Calculated properties

compound, symmetry, system, theory, remark, result, lab value
Co₂Pt₂SiGe, P6̄m2, -, PET-OMat-S (machine-learned potential), -, elastic stiffness c11 187.2 GPa; elastic stiffness c12 320.0 GPa; elastic stiffness c13 112.0 GPa; elastic stiffness c33 279.5 GPa; elastic stiffness c44 37.10 GPa, -
Ta₃TiC₄, Pmmm, uniaxial strain ∥ [010]: -1.5%, DFT (LDA), -, energy relative to the unstrained structure 6.170 meV atom⁻¹; uniaxial stress σ (positive in tension) -12.37 GPa, -
Li₂FeO₂F, P3̄m1, -, PBE+U, -, heat of formation -2.37 eV/atom, -
YPb₃, Pm3̄m, -, DFT (PBE), -, volume 29.3 Å^3/atom, volume 28.05 Å³/atom (diffraction)
InGaAsSb, Pmm2, +1.5% biaxial strain in the (010) plane, SCAN, -, energy relative to the unstrained structure 4.222 meV atom⁻¹; average of the two in-plane principal stresses (tension taken as positive) 1.682 GPa, -
Ti₂Fe₄SnC, P4/mmm, 8 GPa, DFT (PBEsol), -, dilatation ΔV/V -3.167 %, -
InScAl₂N₄, P4̄2m, -, hybrid DFT (HSE06), -, calculated bandgap 3.56 eV, -
Fe4Co3Ni, P4/mmm, +3.38% shear strain between [100] and [001], MEAM (force field), -, energy relative to the unstrained structure 6.009 meV atom⁻¹; τ 4.897 GPa, -
SrZn₂Sb₂, P3̄m1, uniaxial strain ∥ [112̄0]: +3%, revTPSS, doubtful, "near-Fermi-level density of states (DOS, window half-width ≈ 0.2 eV) 0.049 states/eV per atom", -
3R-MoS₂, R3m, uniaxial strain ∥ [112̄0]: +1.6%, DFT (LDA), -, direction-averaged hole mass mh (harmonic mean) 0.606 m₀; energy relative to the unstrained structure 2.973 meV atom⁻¹; uniaxial stress σ (positive in tension) 3.472 GPa, "unstrained MoS2 (2H, P63/mmc): hole mass 0.8 m_e (in the basal plane, 20 K, ARPES)"
Mg₄SeTe₃, P4̄m2, (100) in-plane biaxial strain of +1.5%, DFT (PBEsol), -, lowest q = 0 optical phonon frequency ν_opt (minus sign if imaginary) 42.53 cm^-1, -
GeS₂, -, isolated sheet, DFT (r2SCAN), -, calculated smallest direct gap 2.104 eV, -
Ba₂H₃NO₆, P6̄2m, (0001) in-plane biaxial strain of +1.2%, SevenNet-0 (machine-learned potential), -, volume 14.0 Å^3/atom, "unstrained Ba2H3NO6 (P-62m): volume 13.09 Å³/atom (150 K, diffraction)"
CuAg3O2, R-3m, -, hybrid DFT (HSE06), -, calculated bandgap 1.25 eV, -
ZrSiC₂, R3m, (0001) in-plane biaxial strain of +3%, DFT (PBE), -, unit-cell edge length a 3.414 Å; unit-cell edge length c 16.71 Å; ρ 4.233 g cm⁻³; average distance from each atom to its closest neighbor 1.999 Å; shortest C nearest-neighbour distance 1.897 Å; maximum distance from C to its first-shell neighbors 2.240 Å, -
CdZnS₂, P3m1, "-3.6% strain along [0001], no Poisson relaxation", PET-OMat-S (machine-learned potential), -, energy relative to the unstrained structure 10.89 meV atom⁻¹; uniaxial stress σ (positive in tension) -4.257 GPa, -
NaTi₂O₃, P3̄m1, uniaxial strain ∥ [112̄0]: -2.4%, DFT (PBE), -, calculated bandgap 0.00 eV, -
Co6GeSi5, Pmm2, -, DFT (PBE), doubtful: it includes the strain energy of another functional's geometry, heat of formation -0.31 eV/atom, -
WSiC₂, P3m1, (0001) in-plane biaxial strain of +1%, DFT (PBEsol), "doubtful: the average over energy may be far from the value at the Fermi level itself, and can even change the other way", "near-Fermi-level density of states (DOS, window half-width ≈ 0.2 eV) 0.358 states/eV per atom", -
MnPBr, Pca2₁, "AFM, alternating (001) planes", DFT (r2SCAN), -, magnetic moment per atom 0.00 μB/atom, -
Y₂InN₃, C2/c, -, PBE0@PBE, -, calculated bandgap 2.82 eV, -
chalcopyrite CuGaS₂, I4̄2d, (100) in-plane biaxial strain of -1.2%, DFT (PBEsol), -, calculated bandgap 0.75 eV, "unstrained CuGaS2 (chalcopyrite, I-42d): band gap 2.5 eV"
In₃AlN₄, P3m1, -, GW (G₀W₀@PBE), -, calculated bandgap 0.74 eV, -
Ruddlesden–Popper Ba₃Sn₂O₇, -, -, AM05, -, heat of formation -2.33 eV/atom, -
SnSi₇C₈, P3m1, -, GLLB-SC, -, direction-averaged hole mass mh (harmonic mean) 0.696 m₀, -
MgCdPI, P3m1, (0001) in-plane biaxial strain of +1%, PBE+D3(BJ), -, volume 31.0 Å^3/atom, -
SnBrCl, P4/nmm, -, SCAN, -, calculated bandgap 2.73 eV, -
Ca₂NF, P3̄m1, -, DFT (PBE), without LO-TO splitting, highest-frequency Γ mode without LO–TO splitting 503 cm^-1, -
TaZrGe₂, Cmmm, 5 GPa, DFT (PBE), -, "near-Fermi-level density of states (DOS, window half-width ≈ 0.2 eV) 0.431 states/eV per atom; mean magnitude of the group velocity on the Fermi surface 5.373 10⁵ m/s", -
Hf₂ZrGeO₈, P2/m, -, DFT (PBEsol), -, calculated smallest direct gap 2.575 eV, -
TiTa4NbC6, Cm, -4.5% uniaxial strain along [010], DFT (PBE), -, "near-Fermi-level density of states (DOS, window half-width ≈ 0.4 eV) 0.313 states/eV per atom; energy relative to the unstrained structure 37.81 meV atom⁻¹; uniaxial stress σ (positive in tension) -24.68 GPa", -
CdHg₃S₄, P3m1, -, DFT (PBEsol), -, ρ 6.896 g cm⁻³; average distance from each atom to its closest neighbor 2.542 Å; unit-cell edge length a 4.157 Å; unit-cell edge length c 13.56 Å; average of the 4 shortest interatomic distances from the Hg site 2.548 Å, -